{"compound": "La4NbO10Zr", "space_group": "Amm2", "method": "DFT-LDA", "density of states within about 0.4 eV of the Fermi energy [states/eV per atom]": 0.389}
{"compound": "Pb4SSe2Te", "space_group": "I-42m", "method": "GGA-PBEsol", "mean atomic volume [Å3/atom]": 39}
{"compound": "RhNiAl", "space_group": "P3m1", "method": "r2SCAN meta-GGA", "density of states within about 0.2 eV of the Fermi energy [states/eV per atom]": 0.830, "spin polarisation in the vicinity of the Fermi level [%]": -27.86, "maximum atom-resolved spin moment [Bohr magnetons]": 0.921}
{"compound": "Cu3Pt4", "space_group": "I4/mmm", "method": "GGA-PBEsol", "E_f [eV per atom]": -0.1}
{"compound": "Co4EuP3", "space_group": "P4/mmm", "method": "SevenNet-0 (machine-learned potential)", "E_f [eV per atom]": -0.8}
{"compound": "Ir7In", "space_group": "Fm-3m", "system": "on the lattice of Pt7In", "method": "MACE-MPA-0 (machine-learned potential)", "aggregate compressional wave velocity VP [km/s]": 4.397, "vt (polycrystal) [km/s]": 2.522, "Debye temperature from elastic constants [K]": 330.4}
{"compound": "cubic CuLaO3", "method": "TM", "density of states within about 0.2 eV of the Fermi energy [states/eV per atom]": 0.227}
{"compound": "CdTe", "space_group": "R-3m", "method": "mTASK", "orientationally averaged effective hole mass (harmonic average) [m_e]": 0.494, "experiment": "CdTe (F-43m): hole mass 0.63 m_e"}
{"compound": "FSbYbZn", "space_group": "P4/nmm", "method": "r2SCAN meta-GGA", "E_f [eV per atom]": -2.1}
{"compound": "GeP4SnTe8", "space_group": "C2/m", "method": "r2SCAN+rVV10", "mean atomic volume [Å3/atom]": 27}
{"compound": "Cu2IrNi", "space_group": "C2/m", "system": "+1% (100) biaxial strain", "method": "r2SCAN meta-GGA", "density of states within about 0.2 eV of the Fermi energy [states/eV per atom]": 0.946, "Fermi velocity averaged over the Fermi surface [10⁵ m/s]": 2.928, "strain energy Es [meV per atom]": 3.454, "average of the two in-plane principal stresses (tension taken as positive) [GPa]": 4.398}
{"compound": "Fr4NaAg3S4", "space_group": "C2/m", "method": "HSEsol", "computed energy band gap [eV]": 2.4}
{"compound": "monoclinic ZrO2", "space_group": "P21/c", "system": "-4.5% uniaxial strain along [001]", "method": "r2SCAN meta-GGA", "remark": "doubtful", "orientationally averaged effective hole mass (harmonic average) [m_e]": 1.714}
{"compound": "CdSn5Te6", "space_group": "C2/m", "method": "GGA-PBEsol", "E_f [eV per atom]": -0.3}
{"compound": "O3PbSr", "space_group": "Imma", "method": "MACE-MPA-0 (machine-learned potential)", "E_f [eV per atom]": -1.9, "experiment": "O3PbSr (Pnma): formation enthalpy -949.4 kJ/mol (powder, 298.15 K, isoperibol solution calorimetry in 6M HCl)"}
{"compound": "CoNi5", "space_group": "P-62m", "method": "GGA-PBEsol", "density of states within about 0.2 eV of the Fermi energy [states/eV per atom]": 1.509, "spin polarisation in the vicinity of the Fermi level [%]": -79.40, "maximum atom-resolved spin moment [Bohr magnetons]": 1.782}
{"compound": "GeMo2Pd2Si", "space_group": "Pmc21", "method": "vdW-DF3-opt1", "density of states within about 0.4 eV of the Fermi energy [states/eV per atom]": 0.768}
{"compound": "CaPt3Si2", "space_group": "P6/mmm", "method": "r2SCAN+rVV10", "density of states within about 0.2 eV of the Fermi energy [states/eV per atom]": 0.466}
{"compound": "In3S6Sc", "space_group": "R32", "system": "R32 site ordering, fraction of unlike pairs = 38%", "method": "HSE12s", "computed energy band gap [eV]": 2.4}
{"compound": "C2CdN2S2", "space_group": "C2/c", "method": "GGA-PBEsol", "E_f [eV per atom]": 0.1, "experiment": "C2CdN2S2 (phase not stated): formation enthalpy 12.43 kcal/mol (298 K)"}
{"compound": "Cr4Zn2CN", "space_group": "P-3m1", "method": "GGA-PBEsol", "E_f [eV per atom]": -0.2}
{"compound": "IrN2", "space_group": "Pnnm", "method": "DFT-LDA", "remark": "doubtful: it includes the strain energy of another functional's geometry", "E_f [eV per atom]": -0.3}
{"compound": "Ag2CoI4", "space_group": "P-42m", "system": "moments aligned in the same direction", "method": "PBEsol+SOC", "magnetization M [μB per atom]": 0.4}
{"compound": "BiS2", "space_group": "C2/m", "system": "at 2 GPa", "method": "r2SCAN meta-GGA", "remark": "doubtful", "orientationally averaged effective hole mass (harmonic average) [m_e]": 0.320}
{"compound": "C4Hf2MoSi", "space_group": "P3m1", "system": "P3m1 site ordering, fraction of unlike pairs = 10%", "method": "r2SCAN meta-GGA", "D_calc [g/cm^3]": 8.030, "avg. NN distance rNN [Å]": 2.023, "cell length a [Å]": 3.350, "cell parameter along the c axis [Å]": 22.51}
{"compound": "Ba2CuInO3S", "space_group": "P4/nmm", "system": "+3% [110]/[001] shear strain", "method": "r2SCAN meta-GGA", "median optical excitation energy [eV]": 6.786, "shear stress component [GPa]": 1.355}
{"compound": "BaCu2GeS4", "space_group": "I-42m", "method": "MACE-MPA-0 (machine-learned potential)", "remark": "without LO-TO splitting", "top zone-centre optical mode [cm-1]": 355}
{"compound": "MnNi2Pt", "space_group": "P4/mmm", "method": "DFT-LDA", "remark": "doubtful: it includes the strain energy of another functional's geometry", "E_f [eV per atom]": -0.1}
{"compound": "La4NiPdN4", "space_group": "Cmmm", "method": "GGA-PBEsol", "density of states within about 0.2 eV of the Fermi energy [states/eV per atom]": 0.213}
{"compound": "C11H6ClO3P", "space_group": "P-1", "system": "at a pressure of 1.5 GPa", "method": "rVV10", "computed energy band gap [eV]": 2.2}
{"compound": "Bi2InSn2Tl", "space_group": "Pm", "method": "HSE06 hybrid DFT", "computed energy band gap [eV]": 0.0}
{"compound": "CdLaPS", "space_group": "R-3m", "method": "GGA-PBEsol", "remark": "without LO-TO splitting", "top zone-centre optical mode [cm-1]": 281}